Calculations on neutral antisite W on the Mo sublattice (W_Mo) (next to 5 S and 1 Se) in Mo₂W₂S₇Se (Pm) (24-atom cell, from the pure elements) with MACE-MPA-0+D3(BJ) (machine-learned potential) yield a defect formation energy of 0.14 eV.
Calculations on SnGa₂Cd₃O₈ (Cm) with PBE (remark: doubtful) yield a hole conductivity effective mass (directional harmonic mean) of 1.526 m_0.
With PBE+D3(BJ), we obtain for a two-dimensional crystal of PtHfS₂Te₂ (Pm) (2 layers) a nearest-neighbor distance averaged over all atoms of 2.528 Å, a vertical height h between the lowest and highest atoms of 9.403 Å and an average spacing between neighboring layers of 6.046 Å.
With LDA, we obtain for Se substituting for P (next to 3 Ba and 6 Li) in LiBaP (P31m) (1 in 9) (remark: doubtful: it includes the strain energy of another functional's geometry) an energy of substitution of -0.70 eV.
Calculations on GaInS₃ (R3c) with PET-OMat-S+D3(BJ) (machine-learned potential) yield a volume of 20.1 Å3/atom.
Calculations on the M'-type TaYO₄ (010) surface (16.3 Å film) with PBE (remark: doubtful: it includes the strain energy of another functional's geometry) yield an E_surf of 0.62 J m⁻².
With PET-OMat-S+D3(BJ) (machine-learned potential), we obtain for ScZn₂CuS₄ (I4̄2m) a formation energy of -1.02 eV/atom.
Calculations on WMoTe4 (C2/m) with PET-OMat-S+D3(BJ) (machine-learned potential) yield a volume of 24.3 Å3/atom.
Calculations on the Ag₂Li₂Cl₃Br (112̄0) surface (R3m) (5.7 Å film) with revPBE+D3(BJ) yield an ionization potential (IP) of 5.38 eV.
Calculations on a neutral H interstitial in TaCu (R-3m) (32-atom cell) with PBE yield a DOS within ~0.4 eV of E_F of 0.720 states/eV per atom.
With r2SCANh, we obtain for ordered Sn₀.₁₂₅Si₀.₈₇₅ (Fmm2) a computed band-gap energy of 1.14 eV.
With PBEsol, we obtain for ZrSiO₄ (I4̄m2) a computed lowest direct band-gap energy E_dir of 3.495 eV.
As measured, Mg0.25Zn0.75O (alloy, P63mc) has a band gap of 3.83 eV (film, optical absorption). With HSE06@PBE, we obtain for the ordered Mg₀.₂₅Zn₀.₇₅O (010) surface (Cm) (4.9 Å film) a computed lowest direct band-gap energy E_dir of 3.635 eV.
With PBEsol, we obtain for Al substituting for Mg in MgZnO2 (P4/mmm) (1 in 8) (remark: doubtful) an energy of substitution of 1.11 eV.
Calculations on a sheet of HfTaTe4 (P2/m) (2 layers) with r2SCAN+rVV10 yield an E_vac − E_F of 4.61 eV.
Experimentally, Ga0.5In0.5N (alloy, wurtzite, P63mc) has a band gap of 1.75 eV (film, 295 K, optical absorption). With PBE0@PBE, we obtain for ordered Ga₀.₅In₀.₅N (P3m1) a computed largest gap near E_F of 1.965 eV and a computed ε(lowest unoccupied) − ε(highest occupied) of 1.965 eV.
With PBE, we obtain for the AlIn₄P₂As₃ (112̄0) surface (R3m) (4.2 Å film) an electron affinity χ of 3.57 eV.
With PET-MAD-S 1.6 (machine-learned potential), we obtain for SrBaSi₂N₄ (Cmc2₁) a transverse sound velocity v_t of the polycrystalline aggregate of 2.559 km/s and a θ_D from elastic constants of 351.6 K.
Calculations on the (110) surface of Heusler Co2FeGe (Fm-3m) (8.0 Å film) with MACE-MPA-0 (machine-learned potential) yield an E_surf of 1.70 J m⁻².
With PET-MAD-S 1.6 (machine-learned potential), we obtain for CsCl-type AlRh a speed of sound (longitudinal, polycrystalline) of 6.241 km/s, a transverse sound velocity v_t of the polycrystalline aggregate of 3.636 km/s and a θ_D from elastic constants of 507.5 K.
Calculations on the (11-20) surface of GeSi2 (P3m1) (5.8 Å film, hydrogen-capped) with SevenNet-l3i5 (machine-learned potential) yield a γ (relative to bulk and molecular H₂) of 0.229 J m⁻².
With r2SCANh, we obtain for AlB₅N₆ (P31m) a computed largest gap near E_F of 6.458 eV and a computed ε(lowest unoccupied) − ε(highest occupied) of 6.458 eV.
With PBE, we obtain for Pd₃PtZr₄Si₂Ge₂ (Pm) a formation energy of -1.00 eV/atom.
Calculations on As incorporated on the Ge sublattice (As_Ge) in Si₄C₃Ge (Amm2) (1 in 4) with r²SCAN yield a cell length a of 3.151 Å, a b-axis length of 6.659 Å, a cell parameter along the c axis of 9.462 Å, a mean distance between the dopant and its 4 nearest neighbours of 2.263 Å and a lattice volume change on a per-atom basis of -1.554 %.